Benchmark for KTaN2 (Pbca)

Band gap: calculated: DFT (r2SCAN) 3.08 eV; hybrid DFT (HSE06) 3.75 eV | expt.: 2.5 eV (powder, diffuse reflectance)